r2SCAN meta-GGA gives TiIrPt (P63/mmc, no. 194) a mean density of states in a window of roughly ±0.2 eV centred on EF of 0.588 states/eV per atom. HSE06 hybrid DFT predicts that a (10-10) slab of Hf3Zr3AuSb2 (P-62m, no. 189) (film 13.3 angstroms in thickness) has a mean density of states in a window of roughly ±0.2 eV centred on EF of 0.780 states/eV per atom. HSE06+D3 predicts that an isolated sheet of ordered PtS1.5Se0.5 (P2/m, no. 10) (number of layers: 2) has a calculated bandgap energy of 1.46 eV. HISS gives a (100)-oriented film of YAuCuSi2 (about 10 Å thick, with cadmium in place of the outermost gold) a calculated bandgap energy of 0.00 eV. HSE06 hybrid DFT predicts that Hg(Al) (site 3 of 6) in MnCu3Al6 (P3m1, no. 156) (1 in every 24 substituted) has a mean density of states in a window of roughly ±0.4 eV centred on EF of 0.255 states/eV per atom, a degree of spin polarisation around EF of -22.12 % and a maximum spin magnetic moment on a single atom of 3.501 Bohr magnetons. DFT (PBEsol) gives V(La)⁰ (8-fold site) in La3Sn4Bi (I4/mcm, no. 140) (calculated in a cell of 32 atoms) a mean density of states in a window of roughly ±0.4 eV centred on EF of 0.544 states/eV per atom. BEEF-vdW predicts that Heusler FeCo2Ga has a mean density of states in a window of roughly ±0.4 eV centred on EF of 0.424 states/eV per atom, a degree of spin polarisation around EF of -1.17 % and a maximum spin magnetic moment on a single atom of 2.756 Bohr magnetons. DFT (PBEsol) gives Hf5MoSi4 (P4/m, no. 83) a mean density of states in a window of roughly ±0.4 eV centred on EF of 0.459 states/eV per atom. DFT-LDA gives a (001) slab of Ca2Pd2Au3 (C2/m, no. 12) (film 12.8 angstroms in thickness) a mean density of states in a window of roughly ±0.2 eV centred on EF of 0.372 states/eV per atom. HSE06 hybrid DFT predicts that S substituting for Se in AgCu8Se6 (R-3) (1 in 12) has a mean density of states in a window of roughly ±0.4 eV centred on EF of 0.394 states/eV per atom. SevenNet-l3i5 (machine-learned potential) gives SrCaSnO4 (Cmcm, no. 63) a highest zone-center phonon frequency of the computed cell of 762.1 cm⁻¹. vdW-DF2 predicts that a (10-11) slab of Ti2Ni2Zn3 (R-3m, no. 166) (film 10.7 angstroms in thickness) (remark: doubtful: it includes the strain energy of another functional's geometry) has a surface energy γ of 1.48 J/m2. HSE06 hybrid DFT gives Hf4GaAsN2 (P-6m2) (remark: doubtful: it includes the strain energy of another functional's geometry) a formation enthalpy of -1.24 eV/atom. HSE06 hybrid DFT predicts that a neutral Y interstitial in Y5Rh2Pt (Fmmm) (32-atom cell, from the pure elements) (remark: doubtful: it includes the strain energy of another functional's geometry) has an E_f of 2.49 eV. PET-MAD-S 1.6 (machine-learned potential) gives Ga(Pd)⁰ in Y2Pt3PdGa2 (P3m1, no. 156) (32-atom supercell, referenced to the pure elements) an E_f of 0.56 eV. HSE06+D3 gives a sheet of Nb2W2O11 (R-3m) (2 layers) a cleavage energy of 0.47 J/m2. LAK gives AuCuF6 (R-3, no. 148) (remark: doubtful: it includes the strain energy of another functional's geometry) a formation enthalpy of -1.47 eV/atom. HSE06 hybrid DFT predicts that a neutral Ti vacancy in TiRh2Si (I4/mmm) (32-atom cell) has a mean density of states in a window of roughly ±0.4 eV centred on EF of 0.255 states/eV per atom. r2SCAN meta-GGA gives YTaO4 (Pmn21) an average volume per atom of 12.7 Å3/atom. Experiment gives YTaO4 (P2/c) a volume of 12.22 Å³/atom (diffraction). PET-MAD-S 1.6 (machine-learned potential) predicts that a (100) slab of WRh (Pmma, no. 51) (film 6.6 angstroms in thickness) has a surface energy γ of 2.86 J/m2. SCAN predicts that a (11-20) slab of Li4SrAs2 (R-3m, no. 166) (film 6.6 angstroms in thickness) has a calculated bandgap energy of 0.87 eV. SevenNet-0 (machine-learned potential) predicts that ordered Cd0.25Zn0.375Hg0.375S0.25Te0.75 (C2, no. 5) has a K0 of 38 GPa. rVV10 predicts that V(Bi)⁰ in BiSBr (P21/m, no. 11) (calculated in a cell of 24 atoms) has a total spin magnetic moment of the cell of 1 Bohr magnetons and a maximum spin magnetic moment on a single atom of 0.250 Bohr magnetons. r2SCAN meta-GGA predicts that Mo(P) in chalcopyrite-type CuPN2 (10% Mo doping) has a total spin magnetic moment of the cell of 1 Bohr magnetons.